* rutile-type ZrO2 [P42/mnm]: HSE theoretical minimum direct band gap 5.277 eV [observed: ZrO2 (monoclinic, P21/c): smallest direct gap 5.3 eV (electron energy loss spectroscopy)]